Simulation summary

Task: estimate the DFT (LDA) result for Ag4Zr3Ge2 (P-62m) ((0001) in-plane biaxial strain of -2%).
Answer: density of states within about 0.2 eV of the Fermi level 0.357 states/eV per atom, energy relative to the unstrained cell 5.540 meV/atom and mean in-plane stress, positive in tension -2.973 GPa

Task: estimate the vdW-DF-cx result for SnGe6Pb (P3m1) ((0001) in-plane biaxial strain of +1.5%).
Answer: density of states within about 0.2 eV of the Fermi level 0.082 states/eV per atom

Task: estimate the LDA+SOC result for NiSi2 (Fm-3m).
Answer: volume 12.7 Å³/atom
As measured, NiSi2 (Fm-3m) has a volume of 13.17 Å³/atom (diffraction).

Q: What does rev-vdW-DF2 give for ReMoSe4 (P-6m2) (under an applied pressure of 1.5 GPa)?
A: The volume is 19.6 Å³/atom.

Q: What does DFT (LDA) give for Al6TaTi (Cmmm) ((001) in-plane biaxial strain of +1.5%)?
A: The longest distance from Ta to its first shell of neighbours is 2.877 Å and the strain normal to the (001) plane is -0.347 %.

Q: What does DFT-PBE give for MgCd2ZnTe4 (Cm)?
A: The lowest optical phonon at the zone centre (negative if imaginary) is 27.86 cm⁻¹.

Q: What does PET-OMat-S (machine-learned potential) give for AlAg5La2 (R-3m)?
A: The elastic constant C11 is 52.78 GPa, the elastic constant C12 is 71.40 GPa, the elastic constant C13 is 58.78 GPa, the elastic constant C33 is 94.55 GPa and the elastic constant C44 is -14.31 GPa.

Q: What does PET-OMAD-S (machine-learned potential) give for VBiO4 (Cmmm)?
A: The bulk modulus is 157 GPa.
Measurements on VBiO4 (C2/c) find a bulk modulus of 150 GPa.